When monoclinic Mo4SSe6Te [Pm] (+1.5% uniaxial strain along [010]) is calculated with GFN1-xTB (tight binding) (remark: doubtful: it relaxed to a cell whose proportions differ from the given one's by over 8%), the volume is 20.0 Å^3/atom.
When trigonal Ga3InSSe3 [P3m1] is calculated with rev-vdW-DF2, the calculated band-gap energy is 0.46 eV.
We ran WC on tetragonal InLiSe [P4/mmm] and found that its DOS near E_F (about ±0.2 eV) is 0.331 states/eV per atom.
We ran HSE06 hybrid DFT on a free-standing 2D crystal of BiS6Sb3 and found that its calculated lowest direct band-gap energy E_dir is 2.283 eV.
When hexagonal NaSb [P63/mmc] is calculated with PBE+D3(BJ), the DOS near E_F (about ±0.2 eV) is 0.698 states/eV per atom.
We ran DFT (PBE) on monoclinic AlGaLi2O4 [C2/m] and found that its unit-cell parameter a is 9.796 Å, its length of lattice vector b is 2.885 Å, its c-axis length is 5.015 Å, its density is 4.150 g/cc, its avg. NN distance r_NN is 1.993 Å and its β angle of the conventional unit cell is 99.67 deg.
We ran r2SCAN meta-GGA on HfTiTe4 [Cmmm] and found that its DOS near E_F (about ±0.2 eV) is 0.217 states/eV per atom.
When tetragonal NiW [P4/mmm] (+1.6% biaxial strain in the (001) plane) is calculated with DFT-LDA (remark: doubtful), the energy relative to the unstrained structure is 9.892 meV per atom.
When MoW3 [Fm-3m] is calculated with SevenNet-0 (machine-learned potential), the formation energy from the elements is -0.03 eV/atom.
We ran DFT (PBE) on zinc-blende GaN [F-43m] (+2.4% uniaxial strain along [001]) and found that its energy relative to the unstrained structure is 3.512 meV per atom and its applied uniaxial stress (σ > 0 for tension) is 4.173 GPa.
When monoclinic CNb6P5 [P2/m] (at 6 GPa) is calculated with DFT (PBEsol), the longest C–neighbour distance in the first coordination sphere is 2.221 Å and the volumetric change is -2.948 %.
We ran HSE03 on HfW3O8 [C2/m] and found that its calculated band-gap energy is 0.00 eV.
When cubic O4SiZr [F-43m] is calculated with r2SCAN meta-GGA, the effective mass of electrons is 0.66 m_0.
We ran PBE+U on hexagonal BMnO3Tl [P63/mmc] and found that its highest spin moment of any atom is 4.640 μ_B.
We ran DFT (PBE) on rhombohedral C8Si7Ta [R3m] (+1.6% uniaxial strain along [0001]) and found that its unit-cell parameter a is 3.121 Å, its c-axis length is 63.28 Å, its density is 4.421 g/cc, its avg. NN distance r_NN is 1.918 Å, its shortest C–neighbor distance in the first coordination shell is 1.905 Å and its longest C–neighbour distance in the first coordination sphere is 2.052 Å.
When tetragonal BaO3Zr [P4mm] (at 8 GPa) is calculated with DFT (PBEsol) (remark: doubtful), the lowest ω_opt(Γ) (< 0 if imaginary) is 120.7 cm^-1.
We ran DFT (PBEsol) on tetragonal Pb3Ru2 [P-4c2] (on the lattice of Ru2Sn3) and found that its avg. NN distance r_NN is 2.579 Å and its first-shell ⟨d⟩ at the Pb site is 2.644 Å.
We ran MS2 on cuprite Cu2O and found that its volume is 12.8 Å^3/atom. When it is measured, the volume is 12.96 Å³/atom (diffraction).
We ran DFT (PBEsol) on cubic Ca3MnO4 [Pm-3m] and found that its highest spin moment of any atom is 4.345 μ_B.
We ran GFN1-xTB (tight binding) on In2GaAl3P6 [P3m1] (remark: without LO-TO splitting) and found that its highest-frequency Γ mode without LO–TO splitting is 396 cm^-1.
We ran WC on L10 MnPd [P4/mmm] (+1.5% shear strain between [100] and [001]) and found that its DOS near E_F (about ±0.4 eV) is 0.481 states/eV per atom and its highest spin moment of any atom is 3.811 μ_B. Experiment gives unstrained MnPd (CuAuI type, P4/mmm) an ordered moment of 4.4 μB (for Mn, 298 K, neutron diffraction).
We ran GFN1-xTB (tight binding) on trigonal AsIn2P [P3m1] and found that its G_Hill is 18.48 GPa, its aggregate Young's modulus Y (VRH) is 50.28 GPa, its C11 is 88.43 GPa, its C12 is 47.88 GPa, its C13 is 42.61 GPa and its C33 is 96.14 GPa.
We ran PET-OMAD-S (machine-learned potential) on TiNbMoSi6 [P2] (+2.4% biaxial strain in the (001) plane) and found that its energy relative to the unstrained structure is 18.19 meV per atom and its mean in-plane normal stress in the tension-positive convention is 8.471 GPa.
When tetragonal HfN2V [P4/mmm] (spins ferromagnetic) is calculated with DFT-LDA, the net spin moment is 0.00 Bohr magnetons per atom.